We ran r²SCAN+rVV10 on cubic Co₄IrSc (F4̄3m) and found that its net magnetic moment is 1.22 μB/atom.
When monoclinic Ni₄Pt₄FeMn (P2/m) is calculated with OFR2 (remark: not the ground state), the net magnetic moment is 1.00 μB/atom.
We ran AM05 on orthorhombic Mn₅Si (Cmmm) (at 2 GPa) and found that its net magnetic moment is 0.52 μB/atom.
When orthorhombic CoMnB (Ima2) is calculated with HSE06, the net magnetic moment is 1.65 μB/atom.
We ran GGA-PBEsol on MnPd7 (Fm-3m) (on the lattice of MnFe7) (remark: doubtful: two programs disagree under PBEsol) and found that its net magnetic moment is 0.48 μB/atom.
We ran GGA-PBEsol on hexagonal GaZnCo₆Si₄ (P6/mmm) and found that its net magnetic moment is 0.07 μB/atom.
We ran LDA on monoclinic AgNi₃ (C2/m) and found that its net magnetic moment is 0.43 μB/atom.
When tetragonal Al₄Co₂Fe (I4/mmm) is calculated with GGA-PBEsol, the net magnetic moment is 0.02 μB/atom.
We ran LDA (VWN) on Ta3Cr (P4/mmm) (on the lattice of Ta3W) and found that its net magnetic moment is 0.00 μB/atom.
When hexagonal Ir₆FeNb (P6̄m2) is calculated with r²SCAN (remark: not the ground state), the net magnetic moment is 0.42 μB/atom.
We ran AM05+U+SOC on trigonal Mn₃Mg₃Se₄Te₂ (P3m1) (remark: not the ground state) and found that its net magnetic moment is 1.25 μB/atom.
We ran LDA on tetragonal dicobalt boride (I4/mcm) (+1.6% biaxial strain in the (001) plane) and found that its net magnetic moment is 0.56 μB/atom. Experimentally, unstrained Co2B (I4/mcm) has a saturation moment per atom of 0.5222 μB (single crystal, easy-axis spontaneous magnetization from Arrott-Belov plots).
We ran HSE06 on pyrochlore V₂Lu₂O₇ (Fd3̄m) (+2.4% uniaxial strain along [110], other dimensions held) and found that its net magnetic moment is 0.18 μB/atom. When V2Lu2O7 (Fd-3m) is measured, the net moment is 0.176 μB/atom (at 5 K, by magnetisation measurements, on a polycrystal).
When cubic TaFeF₆ (Fm3̄m) is calculated with PBEsol+SOC, the net magnetic moment is 0.38 μB/atom.
We ran HSE06 on cubic Ru₂MnSb (Fm3̄m) and found that its net magnetic moment is 1.05 μB/atom.
When KTbS2 (R-3m) is calculated with CAM-B3LYP, the net magnetic moment is 1.50 μB/atom.
We ran HSE06 on rhombohedral VSrO₂ (R3̄m) (on the lattice of CaVO2) and found that its net magnetic moment is 0.75 μB/atom.
We ran GGA-PBEsol on L10 MnPd (P4/mmm) (-1.5% uniaxial strain along [110]) and found that its net magnetic moment is 0.00 μB/atom.
We ran LDA on MnCo2Al (Fm-3m) (-0.8% biaxial strain in the (001) plane) and found that its net magnetic moment is 1.00 μB/atom. When unstrained MnCo2Al (Fm-3m) is measured, the saturation moment per atom is 0.99 μB (polycrystal, 5 K, SQUID magnetometry).
We ran r²SCAN+rVV10 on tetragonal Ga₂CoSe₄ (I4̄2m) (+1.5% biaxial strain in the (001) plane, other dimensions held) and found that its net magnetic moment is 0.00 μB/atom.
We ran r²SCAN+rVV10 on monoclinic copper(III) fluoride (C2/m) and found that its net magnetic moment is 0.50 μB/atom.
When MnFe2Ga3 (Cmmm) is calculated with GGA-PBEsol, the net magnetic moment is 0.86 μB/atom.
We ran LDA on tetragonal AuCrSc₂C (P4/mmm) (at 4 GPa) and found that its net magnetic moment is 0.31 μB/atom.
We ran HSE06 on Ni3TeO6-type ScSbMn₂O₆ (remark: not the ground state) and found that its net magnetic moment is 1.00 μB/atom.